Compound & Symmetry & System & experiment & Functional & Result \\
\hline
CaSnSe2 & R-3m & on the lattice of SrSnSe2 & - & GW (G₀W₀@r2SCAN) & computed smallest direct gap 1.728 eV \\
rhombohedral TiBaO3 & R3m & +3% biaxial strain parallel to (10-10) & unstrained TiBaO3 (P4mm): smallest direct gap = 3.05 eV (298 K, optical absorption) & mBEEF & computed smallest direct gap 3.808 eV \\
scandium aluminum nitride (ScAlN2) & C2/m & [100] axis strained uniaxially by -1% & - & B3PW91 & computed smallest direct gap 3.267 eV \\
Mg4SnGeO8 & P3m1 & - & - & HSE & computed smallest direct gap 4.469 eV \\
yttrium silver oxide (Y3AgO6) & P2/m & constrained to the La3AgO6 lattice & - & rMS-RPBEl & computed smallest direct gap 1.037 eV \\
Ga2BN2P & Imm2 & - & - & PBEsol0 & computed smallest direct gap 3.009 eV \\
Sn2TeSe6 & C2/m & - & - & r²SCAN & computed smallest direct gap 1.089 eV \\
ZrSrAs2O8 & C2/m & under an applied pressure of 12 GPa & - & HSE & computed smallest direct gap 5.662 eV \\
c-BN & - & +2.4% biaxial strain in (110), no Poisson relaxation & BN (hexagonal (layered), P63/mmc): smallest direct gap = 6.42 eV (film, 300 K, photocurrent excitation spectroscopy) & GFN1-xTB (tight binding) & computed smallest direct gap 9.022 eV \\
Y2O2ClI & P4mm & constrained to the La2O2ClI lattice & - & HSE & computed smallest direct gap 4.592 eV \\
Sr2SiF8 & C2/m & uniaxial ε_[001] = +3%, ε⊥ = 0 & - & r2SCAN+D4 & computed smallest direct gap 7.471 eV \\
CsLiMgO2 & C2/m & - & - & r2SCAN+D4 & computed smallest direct gap 4.449 eV \\
rubidium potassium lithium selenide (RbKLi2Se2) & P4mm & -3% biaxial strain parallel to (110) & - & HSE & computed smallest direct gap 3.587 eV \\
GePb2Te3 & P-3m1 & under an applied pressure of 2 GPa & - & CAM-B3LYP & computed smallest direct gap 3.235 eV \\
Ga4InP4Sb & R3m & - & - & HSE & computed smallest direct gap 0.563 eV; hole mass (harmonic mean over directions) 0.197 m_e \\
LaFClI & R3m & -0.75% biaxial strain parallel to (0001) & - & LDA & computed smallest direct gap 2.766 eV \\
In4GaP4As & Imm2 & - & - & HSE12s & computed smallest direct gap 1.270 eV \\
strontium tin telluride (Sr4SnTe5) & I4/mmm & [001] axis strained uniaxially by -1.5% & - & HSE & computed smallest direct gap 1.226 eV \\
rock-salt SrO & Fm-3m & -1.2% biaxial strain in the (110) plane & unstrained SrO (NaCl structure, Fm-3m): smallest direct gap = 5.79 eV (2 K, at X) & HSE12s & computed smallest direct gap 5.057 eV \\
AlTlZnSeTe3 & P1 & - & - & HSE & computed smallest direct gap 1.265 eV \\
CdMg2Se2Te & Cmc21 & - & - & DD-RSH-CAM+SOC & computed smallest direct gap 3.164 eV \\
InMgBr2Cl & P4/mmm & - & - & LDA (VWN) & computed smallest direct gap 2.669 eV \\
MoW3Se8 & P-6m2 & - & - & HISS & computed smallest direct gap 1.962 eV \\
Bi4O7 & P-1 & - & band gap = 1.89 eV (optical gap quoted from earlier work) & HSE12+SOC & computed smallest direct gap 2.615 eV \\
HgZn2PbSe2Te2 & Cm & - & - & r²SCAN & computed smallest direct gap 1.386 eV \\
Cd4S3Se & P-4m2 & - & - & HSE & computed smallest direct gap 1.906 eV \\
Sb2Se2Te & R3m & [1-100] axis strained uniaxially by +1.2% & - & r2SCAN+rVV10 & computed smallest direct gap 0.488 eV \\
gold aluminum sulfide (AuAlS2) & R-3m & - & - & AM05 & computed smallest direct gap 2.180 eV \\
CsBiS2 & R3m & on the lattice of TlBiS2 & unstrained CsBiS2 (β, CsSbS2 type, P21/c): band gap = 1.43 eV & GW (G₀W₀@HSE06) & computed smallest direct gap 2.326 eV \\
PtSn2S3Se3 & Cm & - & - & HSE & computed smallest direct gap 1.896 eV \\
Mg5S4Te & R3m & - & - & M08-SO & computed smallest direct gap 3.434 eV \\
bixbyite In2O3 & Ia-3 & +2.4% biaxial strain parallel to (001) & unstrained In2O3 (cubic bixbyite, Ia-3): band gap = 2.7 eV (single crystal, photoemission) & evGW0@PBEsol & computed smallest direct gap 1.595 eV \\